DFT results

| crystal | symmetry | method | computed band gap [eV] | experiment |
|---|---|---|---|---|
| LiNbO3-type magnesium metagermanate | - | hybrid DFT (HSE06) | 4.68 | MgGeO3 (Pbca): optical gap = 5.68 eV (polycrystal, 295 K, diffuse reflectance) |
| CrO3 | Ama2 | hybrid DFT (HSE06) | 3.41 | optical gap = 2.0 eV (crystalline) |
| Tl4SiCS6 | P-1 | evGW0 | 2.78 | - |
| Na2NbO2(AsO4) | C2/c | hybrid DFT (HSE06) | 5.00 | - |
| ordered Mg0.25Cd0.75O | Cmmm, #65 | hybrid DFT (HSE06) | 1.33 | - |
| Cd2HfO4 | P4122, #91 | hybrid DFT (HSE06) | 3.26 | - |
| EuUO4 | Cmmm, #65 | hybrid DFT (HSE06) | 1.45 | - |
| ordered Sn0.75Ge0.25O2 | Immm, #71 | hybrid DFT (HSE06) | 2.84 | - |